Crystal, Space group, Case, Functional, Remark, Result, experiment
Ru7Ga3 intermetallic, #12, -, PET-OMAD-S (machine-learned potential), -, formation energy -0.01 eV per atom, -
Ag3CuRu2 intermetallic, #38, biaxially strained by +1.5% in the (001) plane, CHGNet 0.3.0 (machine-learned potential), -, average volume per atom 16.0 A^3/atom, -
manganese sulfide MnS2, #227, at the lattice parameters of TiS2, HSE, -, net magnetic moment μ 1.00 Bohr magnetons per atom, -
Ba2TaSnO6, P4/mmm, -, SOGGA, doubtful: it includes the strain energy of another functional's geometry, formation energy -2.64 eV per atom, -
Se, #166, at 8 GPa, r²SCAN+D4, -, average volume per atom 21.7 A^3/atom, Se (P21/c) at ambient pressure: volume = 30.13 Å³/atom (diffraction)
ordered ZrSiTe0.5Se0.25S0.25, #40, -, MACE-MPA-0 (machine-learned potential), doubtful: it relaxed to a cell whose proportions differ from the given one's by over 8%, Voigt–Reuss–Hill shear modulus 47.06 GPa; polycrystalline Young's modulus (Hill) 115.8 GPa; maximum zone-centre phonon frequency ω_max of the modelled cell 291.1 cm^-1; energy relative to the ordered I4mm structure -1.521 meV atom⁻¹; Poisson's ratio νH in the Hill approximation 0.231; aggregate compressional wave velocity VP 4.903 km/s, -
TaMo2CN2, #156, -, MS2, -, density of electronic states g(E) within roughly 0.2 eV on either side of the Fermi level 0.336 states/eV per atom, -
rhombohedral P, -, -1% [1-100] uniaxial strain, r²SCAN, -, density of electronic states g(E) within roughly 0.2 eV on either side of the Fermi level 0.148 states/eV per atom, -
gadolinium nickel phosphide GdNi2P2, #139, -, HSE, -, density of electronic states g(E) within roughly 0.2 eV on either side of the Fermi level 0.218 states/eV per atom; electron spin polarization in an energy window around EF 6.21 %; maximum spin magnetic moment on a single atom 6.886 μB, -
LaHgGa intermetallic, #194, -, DFT-LDA, -, calculated band gap 0.00 eV, -
tantalum hafnium oxide Ta3HfO8, #47, -, MACE-MPA-0 (machine-learned potential), -, energy relative to the ordered I4/mmm structure -0.304 meV atom⁻¹, -
tungsten nitride W2N, #136, -, AM05, -, calculated band gap 0.00 eV, -